DFT results

* Ru2MoTi in #123: PET-MAD-S 1.6 (machine-learned potential) cell volume per atom 14.6 Å³/atom
* VW3O8 in Pmmn: DFT (PBEsol) cell volume per atom 10.7 Å³/atom
* beta-Fe2O3: DFT (PBEsol) (remark: doubtful) D(E) averaged from about 0.4 eV below to about 0.4 eV above EF 0.961 states/eV per atom, spin polarization P close to the Fermi level -33.11 %, maximum local spin moment 3.098 Bohr magnetons [experimental value: ordered moment 4.02 μB (for Fe, 10 K, neutron powder diffraction)]
* MgAg2SiSeTe3 in #8: PET-MAD-S 1.6+D3(BJ) (machine-learned potential) cell volume per atom 29.0 Å³/atom